We ran DFT (PBEsol) on Al₂CuCo [#225] and found that its mean atomic volume is 12.0 Å³ per atom.
We ran DFT (PBEsol) on Ru₃Cu [#123] and found that its mean atomic volume is 13.0 Å³ per atom.
When Al₃Ni [#187] is calculated with DFT (PBEsol), the mean atomic volume is 14.2 Å³ per atom.
We ran BLYP on ordered Cd₀.₅Zn₀.₅S [#115] and found that its mean atomic volume is 24.5 Å³ per atom.
We ran DFT (PBEsol) on CuAl [#59] and found that its mean atomic volume is 13.2 Å³ per atom. Experimentally, CuAl (C2/m) has a volume of 14.03 Å³/atom (diffraction).
We ran DFT (PBEsol) on alpha-Ta₂C and found that its mean atomic volume is 13.6 Å³ per atom. As measured, it has a volume of 13.77 Å³/atom (293 K, diffraction).
We ran PBE+D4 on Sr₂NH [#166] (under uniaxial strain of +1.2% in the [11-20] direction) and found that its mean atomic volume is 19.6 Å³ per atom.
When GaSrGeH [#156] (+3% (0001) biaxial strain) is calculated with PET-MAD-S 1.6 (machine-learned potential), the mean atomic volume is 19.9 Å³ per atom.
When β-brass (ZnCu) [#221] is calculated with DFT (PBEsol), the mean atomic volume is 12.3 Å³ per atom. Experimentally, it has a volume of 12.77 Å³/atom (diffraction).
We ran PET-OMAD-S (machine-learned potential) on α-GaLiO₂ and found that its mean atomic volume is 8.8 Å³ per atom. Measurements on GaLiO2 (Pna21) find a volume of 10.75 Å³/atom (diffraction).
We ran PBE+U on CoPtO₂ delafossite (+4.5% (0001) biaxial strain) and found that its mean atomic volume is 11.3 Å³ per atom.
We ran DFT (PBEsol) on cubic BaF₂ (under uniaxial strain of +3% in the [110] direction) and found that its mean atomic volume is 19.8 Å³ per atom. Experimentally, unstrained BaF2 (Fm-3m) has a volume of 19.86 Å³/atom (diffraction).
When wurtzite CdSe is calculated with Stillinger-Weber (force field), the mean atomic volume is 27.7 Å³ per atom. Experimentally, it has a volume of 28.05 Å³/atom (diffraction).
When L10 IrNb is calculated with optB88-vdW, the mean atomic volume is 16.1 Å³ per atom. In the lab, IrNb (P4/mmm) shows a volume of 15.68 Å³/atom (diffraction).
We ran DFT (PBE) on Sc2InN3 [P-3m1] and found that its mean atomic volume is 12.0 Å³ per atom.
We ran r2SCAN meta-GGA on AlB2-type NbB₂ [#191] (under uniaxial strain of +0.5% in the [0001] direction) and found that its mean atomic volume is 9.3 Å³ per atom.
When PtCu₃ [#221] is calculated with DFT (PBEsol), the mean atomic volume is 12.3 Å³ per atom.
When Mo₃Ag [#123] is calculated with EAM (force field) (remark: doubtful: it relaxed to a cell whose proportions differ from the given one's by over 8%), the mean atomic volume is 16.2 Å³ per atom.
When rock-salt CaSe [#225] (under uniaxial strain of +0.75% in the [001] direction) is calculated with DFT (PBEsol), the mean atomic volume is 25.4 Å³ per atom.
When AlB2-type ZrB2 [P6/mmm] is calculated with DFT (PBE), the mean atomic volume is 10.2 Å³ per atom. When it is measured, the volume is 10.18 Å³/atom (diffraction).
When ZB GaAs (+1.2% (001) biaxial strain) is calculated with PET-MAD-S 1.6 (machine-learned potential), the mean atomic volume is 23.1 Å³ per atom. Measurements on unstrained GaAs (F-43m) find a volume of 22.59 Å³/atom (diffraction).
We ran DFT-LDA on zinc-blende BeSe [F-43m] and found that its mean atomic volume is 16.5 Å³ per atom.
When B₆P [#166] (+1.2% (0001) biaxial strain) is calculated with WC, the mean atomic volume is 8.9 Å³ per atom.
When ordered AgBr₀.₅Cl₀.₅ [#123] is calculated with DFT (PBE), the mean atomic volume is 23.5 Å³ per atom.
We ran MACE-MPA-0 (machine-learned potential) on Cu₂AlTi [#99] and found that its mean atomic volume is 14.0 Å³ per atom. In experiments on Cu2AlTi (Fm-3m), the volume is 13.66 Å³/atom (diffraction).
We ran WC on β-Sn [I41/amd] (+1.6% biaxial strain in the (001) plane) and found that its mean atomic volume is 28.0 Å³ per atom. When unstrained Sn (I41/amd) is measured, the volume is 27.06 Å³/atom (298 K, diffraction).
When HgCd2S3 [P3m1] is calculated with DFT-LDA, the mean atomic volume is 24.1 Å³ per atom.
We ran PET-MAD-S 1.6 (machine-learned potential) on WC-type TaN (under uniaxial strain of +4.5% in the [0001] direction) and found that its mean atomic volume is 11.1 Å³ per atom. When unstrained TaN (P-6m2) is measured, the volume is 10.78 Å³/atom (diffraction).
When layered RhLiO₂ is calculated with DFT (PBE), the mean atomic volume is 9.8 Å³ per atom.
When Cu₂O [#224] (under uniaxial strain of +1.5% in the [001] direction) is calculated with r2SCAN meta-GGA, the mean atomic volume is 12.9 Å³ per atom. Experimentally, unstrained Cu2O (Pn-3m) has a volume of 12.97 Å³/atom (diffraction).
We ran PET-OMat-S (machine-learned potential) on β-AlLi and found that its mean atomic volume is 15.9 Å³ per atom.
We ran EAM (force field) on MoTi [#221] and found that its mean atomic volume is 16.4 Å³ per atom.